r2SCAN+D4 run on hexagonal gallium mononitride (GaN) (space group P63/mmc, hexagonal) finished: mean atomic volume = 11.1 Å^3/atom [experiment: GaN (P63mc): volume = 11.52 Å³/atom (diffraction)]